* Au5SiP in P4/mmm: BLYP volume 19.9 Å³ per atom
* rhombohedral BaTiO3, +1.5% strain applied along the [11-20] axis: PET-OMat-S (machine-learned potential) energy relative to the unstrained cell 0.273 meV/atom, uniaxial stress, positive in tension 0.769 GPa
* BNbO4 in F-43m: HSE06 hybrid DFT calculated band gap 6.21 eV
* Ni1 Sb1 Zr1 in P63mc, hexagonal: vdW-DF3-opt2 calculated band gap 0.00 eV
* S6 Si2 Ti1 in P-31m, trigonal: DFT (PBEsol) (remark: without LO-TO splitting) highest zone-center phonon 401 cm⁻¹
* S2 Se2 Sn1 Ti1 in P3m1, trigonal: rVV10 (remark: without LO-TO splitting) highest zone-center phonon 323 cm⁻¹
* Cu1 Mo1 Ru1 W1 in Pmm2, orthorhombic: HSE06 hybrid DFT (remark: without LO-TO splitting) highest zone-center phonon 258 cm⁻¹
* NaNiO2 in P21/c, +4.5% shear strain between [100] and [010]: DFT-LDA density of states within about 0.2 eV of the Fermi level 0.310 states/eV per atom, spin polarisation near the Fermi level 68.52 %, largest spin moment on one atom 0.675 μB; vs experimental value: unstrained NaNiO2 (monoclinic Jahn-Teller distorted layered structure, C2/m): ordered moment = 1 μB (powder, for Ni, neutron diffraction)
* Pb1 Sn1 Te3 Zn1 in Imm2, orthorhombic, in the unit cell of PbCdSnTe3: DFT (PBEsol) lowest optical phonon at the zone centre (negative if imaginary) -87.40 cm⁻¹
* Cu1 Hf1 Pd1 Pt1 in I-4m2, tetragonal: r2SCAN+SOC density of states within about 0.2 eV of the Fermi level 0.348 states/eV per atom, mean Fermi velocity 5.728 10⁵ m/s
* zinc-blende MgSe in F-43m, +2.4% biaxial strain in the (001) plane: HSE06+BSE refractive index at 589 nm with excitons 2.449; vs experimental value: unstrained MgSe (phase not stated): refractive index = 2.48 (at 589 nm)
* Cd7 S4 Se2 Te1 in Cm, monoclinic: SevenNet-l3i5 (machine-learned potential) (remark: without LO-TO splitting) highest zone-center phonon 265 cm⁻¹
* O1 Sr3 Y1 in Pm-3m, cubic: HSE06 hybrid DFT calculated band gap 0.00 eV
* In1 N1 V2 in R-3m, rhombohedral: r2SCAN meta-GGA resistivity times mean free path, ρλ (in the basal plane) 8.294 10⁻¹⁶ Ω m², resistivity times mean free path, ρλ (along c) 8.047 10⁻¹⁶ Ω m²
* Ga1 In2 P2 Sb1 in I-4m2, tetragonal, pressurized to 2 GPa: DFT (PBEsol) (remark: without LO-TO splitting) highest zone-center phonon 322 cm⁻¹
* Hg2 S5 Zn3 in R3m, rhombohedral: PET-OMat-S (machine-learned potential) lowest optical phonon at the zone centre (negative if imaginary) 24.95 cm⁻¹
* Ag1 Hg2 In1 S4 in I-42m, tetragonal, +2% strain applied along the [001] axis: SOGGA volume 24.4 Å³ per atom
* Na3 S4 Ta1 in P-43m, cubic: DFT (PBEsol) static dielectric constant 3.2
* Se6 Sn2 V1 in R-3, rhombohedral: rVV10 (remark: not the ground state; doubtful) bulk modulus 41 GPa
* Cu2 Sn1 Te3 in Imm2, orthorhombic, -0.8% biaxial strain parallel to (001): r2SCAN meta-GGA lowest optical phonon at the zone centre (negative if imaginary) 47.40 cm⁻¹
* AgAlO2 in P63/mmc: r2SCAN meta-GGA mean lattice thermal conductivity at 300 K 43.74 W/(m K), lattice thermal conductivity across the c axis at 300 K 46.91 W/(m K), lattice thermal conductivity along the c axis at 300 K 37.39 W/(m K), mean lattice thermal conductivity at 300 K with a single isotope of each element 44.30 W/(m K)
* TiTaMoAl in F-43m: SOGGA longitudinal speed of sound in a polycrystal 5.347 km/s, transverse speed of sound in a polycrystal 2.496 km/s, elastic Debye temperature 332.7 K
* B2 Rh1 Ru2 Sc1 in Cmmm, orthorhombic: revTPSS calculated band gap 0.00 eV
* Y2ScInN4 in Pmm2, -3.6% uniaxial strain along [001]: revTPSS calculated band gap 0.65 eV
* zinc-blende CdS in F-43m, -0.5% biaxial strain in the (110) plane: r2SCAN meta-GGA volume 25.3 Å³ per atom; vs experimental value: unstrained CdS (F-43m): volume = 24.81 Å³/atom (diffraction)
* Cd4 Se1 Te3 in I-42m, tetragonal: DFT (PBEsol) formation energy -0.42 eV per atom
* P1 Sn1 Sr1 in P4/nmm, tetragonal: MACE-MPA-0 (machine-learned potential) formation energy -0.76 eV per atom
* Br1 O1 Y1 in P4/nmm, tetragonal, in the unit cell of LaOBr: DFT-LDA calculated smallest direct gap 3.514 eV
* In1 Si1 Te4 Tl1 Zn1 in I222, orthorhombic, +0.5% strain applied along the [100] axis: HISS volume 30.8 Å³ per atom
* Al1 O4 Os1 in P21/c, monoclinic: DFT (PBEsol) density of states within about 0.4 eV of the Fermi level 0.523 states/eV per atom, spin polarisation near the Fermi level -17.69 %, largest spin moment on one atom 0.330 μB
* As3 Be4 Na1 in R-3m, rhombohedral: DFT (PBEsol) hole mass (harmonic mean over directions) 0.317 m_e, shear modulus (Hill average) 41.62 GPa, Young's modulus (Hill average) 101.7 GPa, elastic constant C11 156.1 GPa, elastic constant C12 39.06 GPa
* Al1 Ga2 N3 in P3m1, trigonal, -1.5% strain applied along the [0001] axis: HSE06+BSE refractive index at 589 nm with excitons 2.315